Calculated properties

DFT-LDA gives dilithium metasilicate in Cmc21 a lattice constant a of 9.227 Å, a lattice constant b of 5.281 Å and a lattice constant c of 4.603 Å. In experiments on it, a = 9.394, b = 5.404, c = 4.649 Å (298 K, diffraction, on the paper's own axes).